DFT results

NbAlBa2O6 in P4/mmm, #123
functional: M05-2X
calculated bandgap energy: 4.98 eV

Al2Mo3V3C4 in P-3m1, #164
functional: HISS
calculated bandgap energy: 0.00 eV

AlGa2Sc2N5 in R3m, #160
functional: EV93
calculated bandgap energy: 1.55 eV

GaTa2B in Cm, #8
functional: optB88-vdW
calculated bandgap energy: 0.00 eV

V3Nb3C2N4 in P3m1, #156
functional: HSE06
calculated bandgap energy: 0.00 eV

Sn2Zr3Sc in P-4m2, #115
functional: HSE06
calculated bandgap energy: 0.00 eV

In3GaP3Sb in R3m, +3% uniaxial strain along [1-100]
functional: HSE06
calculated bandgap energy: 0.53 eV

Rh3La2Ge in R-3m, #166
functional: LDA
calculated bandgap energy: 0.00 eV

PbHgS2 in P-4m2, #115, at 1 GPa
functional: r2SCAN
calculated bandgap energy: 0.74 eV

InBN2 in P-4m2, #115
functional: DD-RSH-CAM
calculated bandgap energy: 1.98 eV

MgHgZnCdTe4 in Cm, -1% biaxial strain in the (010) plane
functional: DD-PBE0
calculated bandgap energy: 1.29 eV

Mg2Ge4TeS2Se3 in Cm, #8
functional: PBEsol
calculated bandgap energy: 0.41 eV

Al4PAs3 in P-4m2, +2% biaxial strain in the (001) plane
functional: HSE06
calculated bandgap energy: 1.93 eV

CsI3 in R-3m, #166
functional: HSE06
calculated bandgap energy: 2.66 eV
experiment: CsI3 (Pnma): band gap = 1.79 eV (single crystal)

CIN in R3m, #160, at 4 GPa
functional: HSE12
calculated bandgap energy: 5.51 eV

orthorhombic BaF2 in Pnma
functional: AK13
calculated bandgap energy: 8.75 eV
experiment: BaF2 (Fm-3m): band gap = 10.59 eV

MgSiPSb in Cc, #9
functional: PBEsol+SOC
calculated bandgap energy: 0.81 eV

PtTlF6 in C2/m
functional: HSE06
calculated bandgap energy: 0.00 eV

B2AsP in P-4m2
functional: QSGW
calculated bandgap energy: 1.87 eV

Mg2Cd2SSe3 in P3m1, #156
functional: HSE06
calculated bandgap energy: 2.28 eV

AlAg4 in C2/m, #12, on the lattice of Ag4In
functional: HSE06
calculated bandgap energy: 0.00 eV

Al3Co in P4/mmm, #123
functional: HISS
calculated bandgap energy: 0.00 eV

Zn3S2Se in P3m1, #156, +3% biaxial strain in the (0001) plane, other dimensions held
functional: PBE0@PBE
calculated bandgap energy: 3.22 eV

CoFe2Si in C2/m, #12
functional: PBEsol+DMFT
calculated bandgap energy: 0.00 eV

Mg2CoAl3 in P63/mmc
functional: HSE06
calculated bandgap energy: 0.00 eV

GaAu2Y2 in Cmmm, #65
functional: r2SCAN+SOC
calculated bandgap energy: 0.00 eV

PdSeO4 in C2/c, #15, on the lattice of PdSO4
functional: HSE06
calculated bandgap energy: 3.41 eV

Al6ZnSr2 in C2/m, #12
functional: HSE06
calculated bandgap energy: 0.00 eV

Sn2ZrS3Se3 in P3m1, #156, +1.5% uniaxial strain along [11-20], other dimensions held
functional: HSE06+D3(BJ)
calculated bandgap energy: 1.26 eV

GaInN2 in R-3m, #166, at 1.5 GPa
functional: HSE06
calculated bandgap energy: 1.75 eV
experiment: In0.5Ga0.5N (alloy, wurtzite, P63mc): band gap = 1.75 eV (film, 295 K, optical absorption)

ZrPtCuSn in F-43m
functional: HSE06
calculated bandgap energy: 0.00 eV

Zn2SnSiN4 in I-4
functional: LDA (VWN)
calculated bandgap energy: 1.49 eV